Simulation summary

As measured, TiS2 (P-3m1) has a formation enthalpy of -407.1 kJ/mol (A (low-temperature solid), 298 K). PET-OMATPES (a learned potential that was trained on r2SCAN), at its own relaxed structure and not DFT's predicts that 1T-titanium(IV) sulfide has a formation energy from the elements of -1.5 eV per atom. Experiment gives Cr3Ga (Pm-3n) a formation enthalpy of -47.1 kJ/mol (give or take 0.019, by high-temperature direct synthesis calorimetry). PET-OMat (a learned potential that was trained on PBE), at its own relaxed structure and not DFT's predicts that A15 Cr3Ga in Pm-3n has a formation energy from the elements of 0.0 eV per atom. Experimentally, SrCl2 (Fm-3m) has an electronic permittivity of 2.72 (fluorite). r2SCAN+rVV10 with independent particles and G0W0's gap gives fluorite-type strontium chloride (on the r2SCAN+rVV10 structure) an optical permittivity ε_opt of 2.64. In the lab, BaZrS3 (Pnma) shows a = 7.053, b = 9.973 Å (orthorhombic distorted perovskite (GdFeO3 type), powder, Pnma setting, X-ray diffraction, on the paper's own axes). HSE06+D3 gives perovskite BaZrS3 in Pnma a cell parameter a of 7.025 Å, a length of lattice vector b of 9.880 Å and a unit-cell edge length c of 6.905 Å. LAK gives Cs2CuCl4 in Pnma a calculated VBM–CBM gap of 1.0 eV. Measurements on KBH4 (P42/nmc) find a volume of 12.01 Å³/atom (diffraction). HSE gives potassium tetrahydroborate in P4_2/nmc a mean atomic volume of 12 Å³/atom. vdW-DF-cx gives rock-salt chromium mononitride in Fm-3m a calculated VBM–CBM gap of 0.0 eV. In the lab, Co2FeGe (Fm-3m) shows a saturation moment per atom of 1.43 μB (L2_1). GGA-PBEsol predicts that Heusler Co2FeGe in Fm-3m has a net magnetic moment μ of 1.4 μ_B/atom. As measured, K2Hg3Sn2S8 (Aea2) has a = 19.563, b = 9.853, c = 8.467 Å (293 K, diffraction, on the paper's own axes). GGA-PBE predicts that α-K2Hg3Sn2S8 has a cell parameter a of 20.041 Å, a length of lattice vector b of 10.071 Å and a unit-cell edge length c of 8.912 Å. When Na3WO4Cl (P4/nmm) is measured, a = 7.518, c = 5.36 Å (293 K, diffraction). GGA-PBEsol predicts that Na3WO4Cl in P4/nmm has a cell parameter a of 7.493 Å and a unit-cell edge length c of 5.321 Å. Experimentally, RbPb2Cl5 (P21/c) has a band gap of 4.83 eV (monoclinic). r2SCAN0 gives RbPb2Cl5 in P2_1/c (on the r2SCAN+rVV10 structure) a calculated smallest direct gap of 5.72 eV. In experiments on PrScO3 (Pnma), the band gap is 4.74 eV. vdW-DF3-opt2 predicts that PrScO3 in Pnma (remark: 4f levels left out) has a calculated smallest direct gap of 4.31 eV.